DFT results

sodium peroxide (NaO) [P6$_{3}$/mmc], at 3 GPa | r2SCAN (remark: without LO-TO splitting) | highest phonon wavenumber at q = 0 (without LO–TO splitting): 796 cm^-1 [measured: NaO (P-62m) at ambient pressure: highest zone-centre phonon 794 cm⁻¹ (powder, Raman)]
NaAlH4 [Cmcm] | r²SCAN+D3(BJ) (remark: without LO-TO splitting) | highest phonon wavenumber at q = 0 (without LO–TO splitting): 1891 cm^-1 [measured: NaAlH4 (I41/a): highest zone-centre phonon 1762 cm⁻¹ (Raman)]
Ca$_{3}$ZnSn$_{2}$ [P4/mmm] | SevenNet-l3i5 (machine-learned potential) (remark: without LO-TO splitting) | highest phonon wavenumber at q = 0 (without LO–TO splitting): 150 cm^-1
B$_{7}$N$_{5}$P$_{2}$ [I-4m2], at 10 GPa | PBEsol (remark: without LO-TO splitting) | highest phonon wavenumber at q = 0 (without LO–TO splitting): 1149 cm^-1
Ba2Ag2S2Se [C2/m], -1.5% biaxial strain in the (001) plane | r2SCAN (remark: without LO-TO splitting) | highest phonon wavenumber at q = 0 (without LO–TO splitting): 249 cm^-1
Al2BAs3 [P3m1], at 1.5 GPa | r2SCAN (remark: without LO-TO splitting) | highest phonon wavenumber at q = 0 (without LO–TO splitting): 644 cm^-1
CsLiCl$_{2}$ [P4/nmm] | PBEsol (remark: without LO-TO splitting) | highest phonon wavenumber at q = 0 (without LO–TO splitting): 385 cm^-1
In3AlS6 [Cm], at 4 GPa | rVV10 (remark: without LO-TO splitting) | highest phonon wavenumber at q = 0 (without LO–TO splitting): 522 cm^-1
GaAl$_{3}$AsSb$_{3}$ [P3m1], +2.4% axial strain along [0001] at fixed cross-section | PBEsol (remark: without LO-TO splitting) | highest phonon wavenumber at q = 0 (without LO–TO splitting): 332 cm^-1
Mg$_{6}$S$_{5}$Se [P-3m1] | r2SCAN (remark: without LO-TO splitting) | highest phonon wavenumber at q = 0 (without LO–TO splitting): 395 cm^-1
Ir$_{2}$CuAl$_{4}$ [R-3m], applied [1-100]–[11-20] shear of +2.25% | PET-OMAD-S (machine-learned potential) (remark: without LO-TO splitting) | highest phonon wavenumber at q = 0 (without LO–TO splitting): 365 cm^-1
BiMoN$_{3}$ [Cmcm], -3% biaxial strain in (001), no Poisson relaxation | HSE06 (remark: without LO-TO splitting) | highest phonon wavenumber at q = 0 (without LO–TO splitting): 942 cm^-1